DFT results

- trigonal V₃S₂Se₄ (P3̄m1): HSE06+D3(BJ) total magnetic moment per atom 0.3 μB per atom
- triclinic W₂BiCuO₈ (P1): PET-MAD-S 1.6 (machine-learned potential) cell volume per atom 13 Å³/atom; vs expt.: volume = 13.12 Å³/atom (diffraction)
- Ni2AuCu3 (P4/mmm): HISS lowest zone-center optical phonon frequency (negative if imaginary) 93.87 cm⁻¹
- NaMoAl2F6 (Fm-3m), on the lattice of NaMoTl2F6: r²SCAN lowest zone-center optical phonon frequency (negative if imaginary) -135.9 cm⁻¹
- tetragonal Bi₂Zn₂RbCs (P4mm): MACE-MPA-0 (machine-learned potential) Voigt–Reuss–Hill shear modulus 8.12 GPa, modulus of elasticity (Hill average) 20.72 GPa, elastic constant C11 30.97 GPa, elastic constant C12 12.33 GPa, elastic constant C13 10.13 GPa, elastic constant C33 17.89 GPa
- tetragonal HfCu₂MgTe₄ (I4̄2m): PBEsol (remark: doubtful) static dielectric constant 12
- orthorhombic HgSrBaSb₂ (Cmc2₁): MS-B86bl ΔE_f -0.9 eV/atom
- SbCrO3 (R3c): PBEsol largest local spin magnetic moment μ_spin 2.362 μB
- orthorhombic AuPt₅ (Cmmm): BLYP cell volume per atom 17 Å³/atom
- YFe2S3 (P-3m1): TM (remark: not the ground state) cell volume per atom 18 Å³/atom
- monoclinic Y₂SbSe (C2/m): OFR2 calculated energy band gap 0.0 eV
- tetragonal Ni₂Ir₂GeSi (P4mm): LAK calculated energy band gap 0.0 eV
- monoclinic Sn₃Ca₂O₈ (C2/m), at 15 GPa: HSE06 calculated smallest valence-to-conduction band gap at the same k-point 5.222 eV
- L10 AuCu (P4/mmm), -1.6% uniaxial strain along [001]: r²SCAN (remark: doubtful: the k-mesh, or the interpolation on it, may be too coarse) lattice parameter a 2.828 Å, lattice parameter c 3.628 Å, longest Cu–neighbour distance in the first coordination sphere 2.828 Å, ⟨ε_⊥⟩ 0.740 %; vs expt.: unstrained AuCu (P4/mmm): a = 2.8, c = 3.67 Å (X-ray diffraction)
- rhombohedral Ca₂Sr₆N₄Se (R3m), +0.8% biaxial strain in the (0001) plane: r²SCAN lowest zone-center optical phonon frequency (negative if imaginary) 60.60 cm⁻¹
- InPO4 (C2221): HSE06 calculated smallest valence-to-conduction band gap at the same k-point 5.197 eV
- trigonal Zn₃Hg₃SeTe₅ (P3m1): HSE06 calculated smallest valence-to-conduction band gap at the same k-point 0.434 eV
- orthorhombic PdKCsCl₄ (Pmmm), +3% biaxial strain in the (001) plane: r²SCAN strain energy E_s 4.627 meV per atom, direction-averaged in-plane stress σ_ip (positive for tension) 0.696 GPa
- triclinic AlGaZnSO₃ (P1): MS-PBEl (remark: doubtful) harmonic mean of the directional hole effective masses 1.838 m_e
- tetragonal Li₄Pt₂Ba (I4/mmm): vdW-DF-cx ΔE_f -0.3 eV/atom
- tetragonal NaScBa₂O₄ (P4/mmm): PBEsol cell volume per atom 18 Å³/atom
- tetragonal AlCs₂H₅ (P4/mmm): HSE06 cell volume per atom 20 Å³/atom
- KLaHgBr6 (P312), at 1 GPa: HSEsol (remark: without LO-TO splitting) highest optical phonon frequency at Γ 172 cm⁻¹
- trigonal MgH₂CdO₂Cl₂ (P3m1): r²SCAN average electron effective mass 0.42 m_e
- tetragonal Hg₄CsP₂As (P4/mmm): SG4 bulk modulus 26 GPa
- Ti6Al2O (Fm-3m): r2SCAN+D3(BJ) ΔE_f -0.9 eV/atom
- tetragonal Mo₃Nb₂Hf (P4/mmm): HSE06 (remark: doubtful: it includes the strain energy of another functional's geometry) ΔE_f 0.0 eV/atom
- CaSc2HfO6 (R-3): r²SCAN (remark: doubtful) harmonic mean of the directional hole effective masses 1.193 m_e
- rhombohedral InZnPtBa (R3m): PET-OMAD-S (machine-learned potential) bulk modulus 51 GPa
- tetragonal Al₆AgIrTi (P4mm), on the lattice of TiIrCuAl6: MS-PBEl N(E) within ~0.2 eV of E_F 0.377 states/eV per atom
- orthorhombic Pb₃Si₂C₃ (Fmm2): r²SCAN N(E) within ~0.2 eV of E_F 0.569 states/eV per atom
- orthorhombic Ca₂SrSSe₂ (Immm): r²SCAN static dielectric constant 11